Simulation summary

Formula, Symmetry, Functional, Remark, Volume [Å³/atom], lab value
K3CdB5O10, "P21/c, no. 14", AM05, it relaxed far from the starting structure, 14.7, "volume = 13.75 Å³/atom (296 K, diffraction)"